## Ba2Mn3RuAs4 in C2/m
r²SCAN results
D_calc: 6.18 g/cc
energy relative to competing phases: 96 meV/atom
cohesion energy: 4.00 eV atom⁻¹
electronic DOS g(E_F): 0.24 per eV per atom

## LiY3Mg3Al2 in P-62m
GGA-PBE results
formation enthalpy: -0.3 eV atom⁻¹

## rhombohedral Ca3Ni7Cu2 in R-3m, No. 166, double counting: fixed, kelvin: 600
PBEsol+DMFT at 600 K with a fixed double counting results
magnetic-ion contribution to the states at the poorer edge of the DMFT gap (0 if there is no gap or a wide band sets it): 0.0 %

## rhombohedral KP2 in R-3m, No. 166
r²SCAN results
formation enthalpy: -0.4 eV atom⁻¹

## Ga3IrSe3 in Pmn21
r2SCAN+rVV10 results
rigidity modulus: 47 GPa
E: 119 GPa

## LiAgIn2Te4 in I-42m
HSEsol results
net magnetic moment μ: 0.0 μB/atom

## hexagonal CoReO4Br in P63mc, No. 186, transition: Curie
r2SCAN fit to orders, Monte Carlo results
Curie point from a fit to magnetic orderings: 13 K

## Ti7Fe9Al2 in R-3m
r²SCAN results
volume: 14 Å^3/atom

## TiV2Cr in F-43m
GGA-PBE results
largest site-resolved magnetic moment: 0.59 μ_B
magnetisation μ_0M: 0.00 T
absolute spin polarisation at the Fermi level: 0.0 %
ferromagnetic stabilization energy relative to the lowest competing magnetic order: -3 meV per magnetic atom

## α-potassium nitrate in Pnma, No. 62
GGA-PBE results
volume: 17 Å^3/atom
experiment: volume 15.96 Å³/atom (298 K, diffraction)

## triclinic C3H4SeS in P-1, No. 2
a learned potential, harmonic, on a structure that the potential relaxed and DFT didn't results
lowest Γ-point optical phonon frequency from a machine-learned potential (negative if imaginary): 42 1/cm
ML-potential frequency of the top Gamma-point phonon excluding the LO shift: 3176 1/cm
MLIP-predicted frequency of the softest cell-doubling mode (negative for an unstable mode): 17 1/cm
MLIP minimum phonon frequency ω_min (negative if imaginary, otherwise 0): 0 1/cm
maximum phonon frequency (machine-learning potential): 3176 1/cm
mean phonon frequency ⟨ω⟩ (MLIP): 962 1/cm

## hexagonal FeWN2 in P63/mmc, No. 194
r²SCAN results
net magnetic moment μ: 0.0 μB/atom

## TlTaSBr4 in C2
vdW-DF-cx results
D_calc: 6.00 g/cc
energy relative to competing phases: 43 meV/atom

## NaCr2O3 in R-3m
r²SCAN results
largest site-resolved magnetic moment: 2.88 μ_B
magnetisation μ_0M: 0.00 T
absolute spin polarisation at the Fermi level: 0.0 %
ferromagnetic stabilization energy relative to the lowest competing magnetic order: -107 meV per magnetic atom

## orthorhombic LiAg2Te in Cmcm, No. 63
r2SCAN+rVV10 results
formation enthalpy: -0.4 eV atom⁻¹

## rhombohedral Ba4Mn3MoO12 in R3m, No. 160
r2SCAN+U results
volume: 14 Å^3/atom